First-principles data

According to r2SCAN+rVV10, SnTa2O6 (space group P-31m) has a maximum eigenvalue of the hole effective-mass tensor of 0.70 m_e, a splitting between the top two valence bands at the VBM of 2.69 eV, a smallest splitting between the lowest and next conduction bands near the conduction band minimum of 0.01 eV and a minimum splitting between the top two valence bands near the VBM of 2.60 eV. At the r2SCAN+rVV10 level, rock-salt SnAs (space group Fm-3m) shows a magnetic moment per atom of 0.00 μ_B/atom. According to r²SCAN, monoclinic SrYAgS₃ (space group C2/m, #12) has a magnetic moment per atom of 0.00 μ_B/atom. At the r²SCAN level, orthorhombic NaMgN (space group Pnma, #62) shows a density of 2.78 g/cc, a decomposition energy (negative if stable) of 143 meV atom⁻¹ and a cohesion energy of 2.93 eV per atom. According to r2SCAN+D4, FeOCl-type titanium nitride iodide has a V/N of 21.1 A^3/atom. Experiment gives it a volume of 20.68 Å³/atom (diffraction). According to r²SCAN, SrLaN3 (space group P4/mmm) has a magnetic moment per atom of 0.00 μ_B/atom. At the the Bethe-Salpeter equation (on r2SCAN's bands, from G0W0's gap) level, cubic Cs₃VS₄ (space group I4̄3m, #217) (gap: G0W0) shows a calculated energy of the lowest optically active exciton (with E_g from G0W0) of 2.39 eV. According to r²SCAN, orthorhombic Ga₂AlP₃ (space group Cmc2₁, #36) has a V/N of 20.4 A^3/atom. According to an optimally tuned hybrid (PBE-based, with a spin-orbit correction), orthorhombic K₂SeS₂ (space group Cmc2₁, #36) has a calculated E_g^dir − E_g (optimally tuned hybrid) of 0.00 eV. At the rev-vdW-DF2 level, monoclinic Cd₃HfCl₆ (space group C2/m, #12) shows a formation enthalpy of -1.34 eV per atom. At the r²SCAN level, orthorhombic Cs₃Pb₂F₇ (space group Cmc2₁, #36) shows a maximum electromechanical coupling coefficient k_t² of 5.2 %, a maximum longitudinal piezoelectric strain coefficient of 30.4 pC/N, a maximum longitudinal piezoelectric stress coefficient of 0.49 C m⁻², a maximum e31,f of 0.57 C m⁻², a piezoelectric voltage coefficient g_33 along the direction of its maximum of 225.0 mV m/N and a max. harvester FoM e31,f²/ε of 2.8 GPa. At the anisotropic Eliashberg theory in PBEsol level, PtCu2Be3 (space group R3m) shows a critical temperature within the anisotropic Migdal–Eliashberg formalism of 0.9 K.